crystal, symmetry, case, expt., functional, remark, result
Cd₂InSbS₄Br₂, Cm, -, -, PET-MAD-S 1.6 (machine-learned potential), -, VRH shear modulus G 11.52 GPa; E_Hill 30.46 GPa; largest normal-mode wavenumber at the simulation cell's Brillouin-zone center 332.6 cm-1; Hill-averaged Poisson ratio 0.322; polycrystalline longitudinal sound velocity 3.084 km/s; polycrystalline transverse sound velocity 1.580 km/s
Ta₃TiC₄, Pm-3m, "P_C defect (next to 6 Ta), 1 in every 16 substituted", -, PBEsol, doubtful, energy of substitution 2.36 eV
PdNiSi₂, P2₁, -, -, PET-OMat-S (machine-learned potential), -, VRH shear modulus G 22.63 GPa; E_Hill 64.78 GPa
GeSi3C3Sn, P3m1, "neutral Si-on-Sn antisite, 32-atom cell, from the pure elements", -, r2SCAN, -, formation enthalpy -1.98 eV
ordered KNaSi₀.₂₅Ge₀.₇₅As₂, C2, -, -, PBE, -, mh* (harmonic average over directions) 1.434 m0; mixing energy relative to KNaGeAs₂ and KNaSiAs₂ in the Ima2 structure 0.547 meV atom⁻¹
SrHBr, P4/nmm, -, -, PBE, -, low-frequency dielectric constant 10.2
Al₆AsP₂Sb₃, Cm, -, -, PBEsol, -, ΔEf -0.25 eV per atom
CuGaTe₂, R-3m, "(11-20) surface, 8.1-Å-thick slab", -, PET-OMat-S (machine-learned potential), -, E_surf 0.28 J m⁻²
Hg₂ZnS₂Se, P3m1, -, -, PBE, -, bulk modulus 51 GPa
Rh, Fm-3m, -, "a = 3.804 Å (cF4), density = 12.44 g/cm³ (298 K)", PBEsol, -, lattice parameter along the a axis 3.779 Å; theoretical density 12.66 g cm⁻³; average distance from each atom to its closest neighbor 2.672 Å; average nearest-neighbor distance around Rh (CN = 12) 2.672 Å
GdEuO2, R3m, -, -, PBE, -, volume per atom 20.0 A^3/atom
ordered Ge₀.₇₅Si₀.₂₅O₂, P2, "Fᵢ⁰ defect, pure-element reservoirs, 24-atom supercell", -, RPBE, doubtful: it includes the strain energy of another functional's geometry, formation enthalpy 4.22 eV
SnReS₄, P-6m2, "As_S defect (next to 3 Re), 1 in every 16 substituted", -, PBE+D3(BJ), -, electronic density of states near the Fermi level (within about 0.4 eV) 0.317 states/eV per atom
GeSiO4, Cmmm, "(010) surface, 12.3 Å film", -, MS2, -, electron affinity χ 5.19 eV
ordered W₀.₂₅Mo₀.₇₅Se₂, P-6m2, "W_Mo⁰ defect (site 1 of 2), pure-element reservoirs, 48-atom supercell", -, r2SCAN+D3(BJ), -, formation enthalpy 0.38 eV
α-cristobalite GeO2, P41212, -, "GeO2 (rutile, P42/mnm): band gap = 4.68 eV (10 K, optical absorption)", RPBE, -, calculated maximum gap around the Fermi energy 3.281 eV; calculated energy separation between the highest filled and lowest empty states 3.281 eV
LiSbS₂, P2₁/m, -, -, PET-OMat-S (machine-learned potential), -, volume per atom 21.7 A^3/atom
defect chalcopyrite ZnIn₂Se₄, -, "Va_In⁰ defect (site 2 of 2), biaxially strained by -1% in the (001) plane, supercell of 35 atoms, pure-element chemical potentials", -, MACE-MPA-0 (machine-learned potential), -, formation enthalpy 2.54 eV
ordered Ta₀.₅Nb₀.₅, Pm-3m, -, -, PBE, -, bulk modulus 183 GPa
PtZnAl4, -, "(100) film, about 9 Å thick, with Ga for the outermost Al", -, LDA, -, electronic density of states near the Fermi level (within about 0.2 eV) 0.368 states/eV per atom
CoNiSi4, P4/mmm, "neutral Si vacancy, 24-atom cell", -, LDA, -, electronic density of states near the Fermi level (within about 0.4 eV) 0.314 states/eV per atom
orthorhombic PtSi, Pnma, "(001) surface, 12.0-Å-thick slab", PtSi (Pnma): work function = 5.4 eV (approximate mid-value of reported values), RPBE, -, work function φ 4.63 eV
wurtzite-derived ZnSiN₂, -, "(100) surface, 13.1-Å-thick slab", -, PET-MAD-S 1.6 (machine-learned potential), -, E_surf 2.08 J m⁻²
CdZn₂S₃, P3m1, "Va_Cd⁰ defect, pure-element reservoirs, 24-atom supercell", -, PBE, -, formation enthalpy 3.49 eV